We ran HSE06 on clinopyroxene CaMnGe2O6 and found that its largest unsigned sphere-projected magnetic moment among manganese sites is 4.22 μB. Experiment gives CaMnGe2O6 (C2/c) an ordered moment of 4.44 μB (for Mn, 1.4 K, neutron powder diffraction).

When Pd15Cu4Ag (P4/mmm) is calculated with r2SCAN, the hyperbolic bandwidth is 0.00 eV and the mean ε2 over 800–2500 nm (interband only, no Drude term) is 35.

We ran r2SCAN+U on BiCr2GeO8 (Cmmm) and found that its hyperbolic bandwidth is 0.00 eV and its mean ε2 over 800–2500 nm (interband only, no Drude term) is 2.2.

When Sc3CoSn (P63/mmc) is calculated with r2SCAN, the mean Bader effective charge QB of Sc is 1.34 e, the mean Bader effective charge QB of Co is -1.84 e and the mean Bader effective charge QB of Sn is -2.17 e.

We ran r2SCAN+rVV10 shifted to the HSE06 gap on Na2Sc2PaSe6 (C2/m) and found that its refractive index n for 589 nm light polarised normal to (001) is 2.28, its refractive index along the b axis at 589 nm is 2.49 and its refractive index along the a axis at 589 nm is 2.54.

When MnPdPtCu (F-43m) is calculated with r2SCAN (remark: metallic, and in good metals electrons carry most of the heat), the B/G is 4.06, the longitudinal wave speed cL is 4.30 km s⁻¹, the speed of sound (transverse waves) is 1.85 km s⁻¹, the average sound speed v_avg is 2.09 km s⁻¹, the Debye temperature TD is 258 K and the minimum phonon thermal conductivity is 0.76 W m⁻¹ K⁻¹.

We ran r2SCAN on BiWSbO6 (C2) and found that its convex hull distance ΔE_hull is 13 meV/atom, its cohesive energy Ec is 5.14 eV atom⁻¹, its crystallographic density Dx is 7.97 g cm⁻³ and its spin-orbit-corrected formation energy per atom is -1.762 eV atom⁻¹.

We ran r2SCAN on Ca4Ag2N (I41/amd) and found that its bulk modulus K is 45 GPa.

When MgCr2SnSe6 (R3) is calculated with r2SCAN, the magnetic moment at the Sn site is 0.03 μB.

When K4NaMn3Br12 (Im-3m) is calculated with r2SCAN+U+rVV10, the volume is 30.1 Å^3/atom.

When Mg5PdAu4 (P4/mmm) is calculated with r2SCAN, the ε1 at 633 nm is -26 and the ε2 at 633 nm is 11.

When Zr5Pd (P4/mmm) is calculated with r2SCAN, the absorptive part of the interband relative permittivity at 3 eV is 14 and the absorptive part of the interband relative permittivity at 5 eV is 8.7.

When C4H14Cl2N2 (P21/c) is calculated with r2SCAN+rVV10, the volume is 9.0 Å^3/atom. In experiments on it, the volume is 9.25 Å³/atom (100 K, diffraction).

We ran r2SCAN on Ca2YZrAs4 (P2/m) and found that its Drude plasma frequency is 2.90 eV, its rms band velocity at the Fermi level is 4.93 ×10⁵ m/s, its resistivity–mean free path product (ρλ) is 30.9 ×10⁻¹⁶ Ω m², its lowest free-carrier plasma energy is 2.33 eV, its ωp,max is 3.17 eV and its electrical resistivity times electron mean free path (ρ·λ) for transport along the best axis is 26.1 ×10⁻¹⁶ Ω m².

When CsAgScCl5 (C2/c) is calculated with r2SCAN+rVV10 shifted to the HSE06 gap, the direct-transition absorption onset at α = 1 × 10⁴ cm⁻¹ is 4.39 eV, the theoretical onset energy in excess of the band gap Eg is 0.24 eV, the direct-transition absorption onset at α = 10 × 10⁴ cm⁻¹ is 4.73 eV, the absorption coefficient at 589 nm from direct transitions is 0.00 per μm and the photovoltaic efficiency limit of a 0.5 μm film from direct optical transitions is 0.0 %.

When Sc2TeSe2 (Immm) is calculated with r2SCAN+rVV10, the elastic constant C11 is 101 GPa, the elastic constant C12 is 24.3 GPa, the elastic constant C13 is 26.4 GPa, the elastic constant C22 is 146 GPa, the elastic constant C23 is 24.2 GPa and the elastic constant C33 is 63.0 GPa.